Calculated properties

At the HSEsol level, caesium silver bismuth bromide (Cs₂AgBiBr₆) [No. 166] shows a volume of 35.9 Å³/atom. At the r²SCAN level, IrLi₄O₅ [No. 15] shows an energy of formation of -1.67 eV/atom. According to PBE, NaAu3Si2 [P6/mmm] has a calculated band gap of 0.00 eV. According to r²SCAN, Ga₂Be₂O₅ [No. 15] has a volume of 8.7 Å³/atom. At the HSE06 level, AuAgS [No. 62] shows a calculated band gap of 1.38 eV. According to evGW0 from PBE, CsAu [Pm-3m] has a least direct gap by evGW0 of 2.92 eV. According to r²SCAN, FeMnGe₄ [No. 125] has a bulk modulus of 77 GPa. According to r²SCAN, RbNaCu6S4 [Cmcm] has a net moment of 0.00 μB/atom. According to r²SCAN, Au₂Lu₅Na₃O₁₀ [No. 166] has a net moment of 0.00 μB/atom. At the r²SCAN level, BiCuSCl2 [Cmc21] shows a volume of 22.1 Å³/atom. Measurements on BiCuSCl2 (Cmcm) find a volume of 21.81 Å³/atom (diffraction). According to DD-RSH-CAM with spin-orbit coupling, chalcopyrite copper aluminum selenide has a calculated excess of the least direct gap over the band gap by DD-RSH-CAM of 0.00 eV. According to r²SCAN+U, CsVF3 [P63/mmc] has a density of 4.35 g/cm³ and an energy above competing phases of 26 meV/atom.